Calculated properties

NaScNi4Si2 (P-6m2) | PBEsol | volume: 15.0 Å³/atom
Si6Ge3CSn2 (P1), +1% biaxial strain in the (010) plane | PET-MAD-S 1.6 (machine-learned potential) | volume: 21.0 Å³/atom
BaZn₂As₂ (barium zinc arsenide) (Pnma), +3% strain applied along the [100] axis | LDA | volume: 22.0 Å³/atom [observed: unstrained BaZn2As2 (Pnma): volume 23.19 Å³/atom (diffraction)]
ordered Sn₀.₃₇₅Si₀.₆₂₅ (R3m) | LDA | volume: 24.6 Å³/atom
Mg₄CaO₅ (magnesium calcium oxide) (Immm) | PBE | volume: 10.8 Å³/atom
Sn2PtS6 (P-3m1) | PBE+D3(BJ) | volume: 20.8 Å³/atom
Pb2ZrTiO6 (Pmm2), -1.6% biaxial strain in the (001) plane | PBEsol | volume: 13.6 Å³/atom
TiPt₂Se₆ (titanium platinum selenide) (P3̄m1) | PBE+D3(BJ) | volume: 20.5 Å³/atom
Ti₅Mn₂C₃ (titanium manganese carbide) (R3̄m) | PBE | volume: 12.7 Å³/atom
intermetallic RhCu₂Al₆ (I4/mmm), P = 3 GPa | LDA | volume: 15.2 Å³/atom
Ge2SiC (P3m1) | PET-OMat-S (machine-learned potential) | volume: 18.3 Å³/atom
rosiaite (lead metaantimonate), +0.5% (112̄0) biaxial strain | PET-MAD-S 1.6 (machine-learned potential) | volume: 14.9 Å³/atom [observed: unstrained PbSb2O6 (P-31m): volume 14.49 Å³/atom (diffraction)]